Formula  Space group  Case  observed  Functional  Remark  Result
NiCu  C2/m  -  -  LDA  -  formation energy per atom 0.0 eV atom⁻¹
orthorhombic lead selenide (PbSe)  Cmcm  isolated sheet, 2L  bulk PbSe (rocksalt, Fm-3m): band gap 0.26 eV (direct)  optB88-vdW  -  theoretical energy gap 1.2 eV
monoclinic GeSi2O6  C2  Al_{Si}, dopant: Al, 12.5%  -  PBE  -  cell parameter a 8.860 Å; b-axis length 5.062 Å; cell length c 5.595 Å; doped-site bond distance d_avg, averaged over the 4 nearest neighbours 1.749 Å; change in average atomic volume 2.076 %
Nb2C  P-3m1  neutral C vacancy, under -1% of biaxial strain in the (0001) plane, 27-atom cell, Nb-rich  -  r²SCAN  -  formation energy 1.3 eV
monoclinic LaLuY2N3F3  Pm  -  -  PBE  -  formation energy per atom -2.5 eV atom⁻¹
rhombohedral Al2CTe (11-20)  R3m  film thickness 7.3 Å  -  LDA  -  CBM depth below vacuum 4.1 eV
hexagonal BeTiB  P-6m2  neutral V_{Ti}, 24-atom supercell, referenced to the pure elements  -  r²SCAN  doubtful: it includes the strain energy of another functional's geometry  formation energy 5.8 eV
orthorhombic TaW3Si3Ge  Pmm2  -  -  PBE  -  mean atomic volume 15 Å3/atom
orthorhombic Ti4VN5 (001)  Immm  film thickness 22.2 Å  -  r²SCAN  -  mean density of states in a window of roughly ±0.2 eV centred on E_F 0.496 states/eV per atom
triclinic TaNbO5  P1  -  -  SevenNet-0+D3(BJ) (machine-learned potential)  -  formation energy per atom -2.7 eV atom⁻¹
cubic ordered Ta0.25Nb0.75  Fm-3m  -  -  PBEsol  -  B_0 188 GPa
tetragonal Nb4N3 (100)  -  film thickness 8.7 Å  -  PBEsol  -  E_surf 1.9 J/m2
orthorhombic ordered PbZr0.5Ti0.5O3  Pmm2  N_{O} (next to 2 Zr), dopant: N, 16.7%  -  PBEsol+U  -  theoretical largest gap near E_F 1.569 eV; theoretical ε(lowest unoccupied) − ε(highest occupied) 0.000 eV
Nb4As3P  C2  -  -  WC  -  theoretical energy gap 0.0 eV
alpha-LiFeO2-type lithium indium oxide (100)  -  film thickness 4.3 Å  -  PBE+rVV10L  -  CBM depth below vacuum 3.6 eV
trigonal ordered Sn0.2Si0.8C  P3m1  neutral V_{Si} (site 2 of 4), 30-site supercell  -  PBE  -  average displacement of first-nearest-neighbor atoms away from the defect site 0.342 Å; largest host-atom relaxation distance 0.395 Å
monoclinic Sn2Ge3CSi4  Cm  -  -  LDA  doubtful: it includes the strain energy of another functional's geometry  mixing enthalpy with respect to Cm SnGe2Si2 and Cm SnC2Si2 105.4 meV/atom
trigonal ordered W0.5Mo0.5S1.25Se0.75  P3m1  -  -  r2SCAN+D3(BJ)  -  cell parameter a 3.217 Å; cell length c 25.23 Å
HfZrCN  P4/mmm  (110) surface, 6.9 Å film  -  PBE  -  E_vac − E_F 2.9 eV
zinc blende mercury sulfide (110)  -  film thickness 12.5 Å  HgS (phase not stated): ionisation energy 5.9 eV (photoelectric threshold)  HSE06  -  ionization potential 6.1 eV
orthorhombic cesium triiodide (CsI3)  Pnma  (001)-oriented surface, film thickness 10.1 Å  bulk CsI3 (Pnma): band gap 1.79 eV (single crystal)  HSE06@PBE  -  theoretical smallest direct gap 2.775 eV
cubic ordered InSb0.25As0.75  P-43m  -  -  PET-MAD-S 1.6 (machine-learned potential)  -  maximum zone-centre phonon frequency ω_max of the modelled cell 202.1 cm⁻¹; mixing enthalpy with respect to F-43m InAs and F-43m InSb 19.90 meV/atom
monoclinic HfTi5N6  C2/m  neutral H_{i}, 24-site supercell  -  r²SCAN  -  mean density of states in a window of roughly ±0.4 eV centred on E_F 0.375 states/eV per atom
calcite-type scandium borate  -  N_{O}, dopant: N, 8.33%  -  PBE  -  net spin magnetisation per cell 1 Bohr magnetons; maximum site-projected spin moment 0.403 Bohr magnetons
Rb2NiTe2  Immm  (010) surface, 16.3 Å film  -  PBE  -  CBM depth below vacuum 3.5 eV
beta-indium monoselenide  P6_3/mmc  isolated sheet, 1-layer  -  PBE+D4  -  cleavage energy 0.3 J/m2
orthorhombic Al3AsP2  Cmc2_1  -  -  GFN1-xTB (tight binding)  -  mean atomic volume 21 Å3/atom
B1 scandium nitride (001)  -  film thickness 6.8 Å  -  PBE  -  ionization potential 3.5 eV
ferroelectric orthorhombic zirconia (100)  -  film thickness 5.3 Å  -  PBE  doubtful: the cells may differ in a second way, such as a distortion that only some of them made, so their differences needn't come from the stated change  ionization potential 7.3 eV
orthorhombic ordered Hf0.25Zr0.5Ti0.25O2  Cmm2  neutral V_{O} (site 4 of 4), 24-atom supercell, referenced to the pure elements  -  PBEsol  -  formation energy 6.4 eV
hexagonal zirconium nitride (ZrN)  P6_3/mmc  (10-10)-oriented surface, film thickness 11.1 Å  ZrN (Fm-3m): work function 3.9 eV  PBE  -  E_vac − E_F 3.4 eV
orthorhombic ordered Sc0.75In0.25N  Cmmm  neutral V_{Sc} (site 1 of 2), 32-atom supercell, referenced to the pure elements  -  r²SCAN  doubtful: it includes the strain energy of another functional's geometry  formation energy 9.9 eV